Q: What does DFT-r2SCAN give for Pd5Te (P-62m)?
A: The shear modulus of elasticity is 31 GPa and the Young's modulus is 89 GPa.

Q: What does r2SCAN+rVV10 give for rock salt yttrium antimonide?
A: The mean atomic volume is 29.6 Å³ per atom.
When it is measured, the volume is 29.28 Å³/atom (diffraction).

Q: What does DFT-r2SCAN give for Li4Mo4N7 (R3m, No. 160)?
A: The ΔE_f is -0.64 eV per atom.

Q: What does an optimally tuned hybrid (PBE-based, with a spin-orbit correction) give for sodium dimolybdate (C2/m, No. 12)?
A: The theoretical direct–fundamental bandgap difference (optimally tuned hybrid functional) is 0.17 eV.

Q: What does DFT-r2SCAN give for Al38VN39 (P31m, No. 157)?
A: The ΔE_f is -1.59 eV per atom.

Task: estimate the DFT-r2SCAN result for Ti3B4C2(0001) surface (R-3m, No. 166).
Answer: WF 6.31 eV

Q: What does r2SCAN+rVV10 give for magnesium selenide (P2/m, No. 10)?
A: The density ρ is 3.78 g/cm^3, the ΔE vs. competing phases is 109 meV/atom and the E_coh per atom is 3.62 eV per atom.
Experiment gives MgSe (phase not stated) a cohesive energy of 662 kJ/mol, or 3.43 eV per atom (heats of formation). Experiment gives MgSe (rock salt, Fm-3m) a density of 4.2 g/cm³.

Task: estimate the r2SCAN+rVV10 result for K2Hf6P3Te6 (P-31m, No. 162).
Answer: magnetic moment 0.00 μB per atom